## trigonal Ba3Ta2VO9 in P-3m1
HSE results
calculated band gap: 1.95 eV

## CsFeSbCl6 in C2
r²SCAN+U+rVV10 results
calculated band gap: 2.88 eV

## tetragonal CaGe2P2 in P42mc
r²SCAN results
calculated band gap: 0.46 eV

## MgGa2Al2 in I4/mmm
r²SCAN results
calculated band gap: 0.00 eV

## Cs2TmLuO4 in P-3m1
HSE results
remark: 4f levels left out
calculated band gap: 4.06 eV

## cubic Mn7O12 in Im-3
r²SCAN+U results
calculated band gap: 0.00 eV

## MgTiTeO6 in P-31c
HSE results
calculated band gap: 4.23 eV

## monoclinic ScVO4 in P2/c
HSE results
calculated band gap: 3.38 eV
experimental value: ScVO4 (I41/amd): optical gap = 3.49 eV (77 K, lowest band of the luminescence excitation spectrum)

## monoclinic Cu2HgSnTe3Se in Cm
HSE results
calculated band gap: 0.30 eV

## monoclinic Rb4P2Se9 in C2/c
HSE results
calculated band gap: 2.38 eV

## triclinic C14H12O3 in P-1
HSE results
calculated band gap: 3.90 eV

## triclinic InV3O8 in P1
HSE results
calculated band gap: 2.31 eV

## triclinic AlTiO3 in P1
HSE results
calculated band gap: 2.29 eV

## monoclinic Ti2Ta4C3P3 in C2/c
r²SCAN results
calculated band gap: 0.00 eV

## trigonal CrSeBr in P3m1
HSE results
calculated band gap: 2.01 eV

## triclinic NiNb2Te2O10 in P-1
HSE results
calculated band gap: 4.05 eV